DFT results

With r2SCAN+rVV10, we obtain for L-SbOF a B$_{0}$ of 34 GPa.
With r2SCAN meta-GGA, we obtain for AgMg$_{2}$AlS$_{4}$ (I$\bar{4}$2m, no. 121) a B$_{0}$ of 64 GPa.
Calculations on NaGdCoWO$_{6}$ (P2$_{1}$, no. 4) with r2SCAN meta-GGA yield a B$_{0}$ of 144 GPa.
With r2SCAN meta-GGA, we obtain for CaYZn$_{10}$ (Pmmm, no. 47) a B$_{0}$ of 82 GPa.
Calculations on Dy$_{5}$AsS$_{5}$ (C2/m, no. 12) with r2SCAN meta-GGA yield a B$_{0}$ of 80 GPa.
Calculations on 6H-BaFeO$_{3}$ (P6$_{3}$/mmc, no. 194) with r2SCAN+rVV10 yield a B$_{0}$ of 149 GPa. Measurements on BaFeO3 (Pm-3m) find a bulk modulus of 120 GPa (powder X-ray diffraction in a diamond-anvil cell to 50 GPa).
With r2SCAN meta-GGA, we obtain for KAuHg (C2/m, no. 12) a B$_{0}$ of 30 GPa.
Calculations on Ba$_{2}$Zn$_{3}$Si (Fmmm, no. 69) with r2SCAN meta-GGA yield a B$_{0}$ of 38 GPa.
Calculations on RbAg$_{2}$SbS$_{4}$ (P3$_{2}$21, no. 154) with r2SCAN meta-GGA yield a B$_{0}$ of 35 GPa.
Calculations on SrInAlSe$_{4}$ (P4/nbm, no. 125) with r2SCAN+rVV10 yield a B$_{0}$ of 34 GPa.
Calculations on ordered Hf$_{0.375}$Zr$_{0.625}$N (R$\bar{3}$m, no. 166) with r2SCAN meta-GGA yield a B$_{0}$ of 268 GPa.
With r2SCAN+U, we obtain for Ba$_{2}$MnO$_{3}$ (C2/c, no. 15) a B$_{0}$ of 75 GPa.